Computed values

delafossite CuLaO2 (R-3m) (uniaxially strained by +3% along [11-20], zero transverse strain) was studied in WC, where its elastic strain energy equals 8.402 meV/atom and its longitudinal stress in uniaxial tension (+) or compression (−) equals 4.915 GPa. TaRuNi4 (F-43m) was studied in AM05, where its average DOS within approximately ±0.2 eV of the Fermi level equals 1.196 states/eV per atom, its spin polarization around the Fermi energy equals -1.84 % and its maximum local spin moment equals 0.267 Bohr magnetons. Within r2SCAN+D4, Be2CuInS4 (I-42m) is found to have an E_f of -0.95 eV per atom. SSi2Te3 (C2) was studied in PBEsol, where its calculated electronic band gap equals 0.94 eV. Within r2SCAN+D3(BJ), AgI (Fm-3m) is found to have a mean atomic volume of 28.0 Å³/atom. Experiment gives AgI (P6mm) a volume of 34.45 Å³/atom (diffraction). CdCu2Se3SnTe (Cm) (-1% biaxial strain parallel to (010)) was studied in r2SCAN, where its lattice parameter a equals 8.347 angstrom, its unit-cell parameter b equals 8.480 angstrom, its unit-cell edge length c equals 7.110 angstrom, its mass density equals 5.853 g cm⁻³, its average nearest-neighbor distance ⟨dNN⟩ equals 2.485 angstrom and its minimum first-shell distance around Sn equals 2.581 angstrom. NbNi5 (F-43m) (pressurized to 4 GPa) was studied in r2SCAN, where its average DOS within approximately ±0.2 eV of the Fermi level equals 0.698 states/eV per atom. CaMgPd2Al2 (P-3m1) was studied in PBEsol, where its C33 equals 56.65 GPa, its C44 equals 29.60 GPa, its ħω_p (directional average) equals 6.251 eV, its ħω_p,ab equals 6.763 eV, its Drude plasma energy ħω_p along the c axis equals 5.073 eV and its direction-averaged ρλ equals 10.44 10⁻¹⁶ Ω m². AgAlSTe (I212121) was studied in PET-OMAD-S (machine-learned potential), where its E_f equals -0.48 eV per atom. Within r2SCAN, NiAs-type SnCu (P63/mmc) (+1.2% biaxial strain in the (10-10) plane) is found to have a mean atomic volume of 18.8 Å³/atom. Measurements on unstrained SnCu (P63/mmc) find a volume of 19.33 Å³/atom (diffraction). AlAsGa2N2 (P3m1) was studied in r2SCAN (remark: without LO-TO splitting), where its highest optical phonon frequency at Γ equals 641 1/cm. CsLuO8S2 (P-3m1) was studied in LDA, where its E_f equals -2.46 eV per atom. CaZnP (C2/m) (+3% uniaxial strain along [010], other dimensions held) was studied in r2SCAN, where its lowest Γ-point phonon frequency excluding acoustic modes (imaginary reported as negative) equals 119.7 1/cm. Within r2SCAN, AgAu3Mg2Y2 (I4mm) is found to have an average DOS within approximately ±0.4 eV of the Fermi level of 0.484 states/eV per atom, a highest phonon frequency at q = 0 for the cell used in the calculation of 228.2 1/cm and a ΔE_mix vs. P4/mmm MgYAu2 and P4/mmm MgYAg2 of -7.450 meV/atom. CdNaO2Tl (C2/m) was studied in MACE-MPA-0 (machine-learned potential), where its mean atomic volume equals 19.0 Å³/atom. CuSc2CrO6 (C2/m) was studied in PBEsol (remark: doubtful), where its G_VRH equals 40.16 GPa, its VRH Young's modulus equals 108.9 GPa, its highest phonon frequency at q = 0 for the cell used in the calculation equals 659.5 1/cm, its ν (Hill average) equals 0.356, its longitudinal sound velocity vl (polycrystalline) equals 6.184 km s⁻¹ and its shear sound speed (polycrystalline) equals 2.920 km s⁻¹.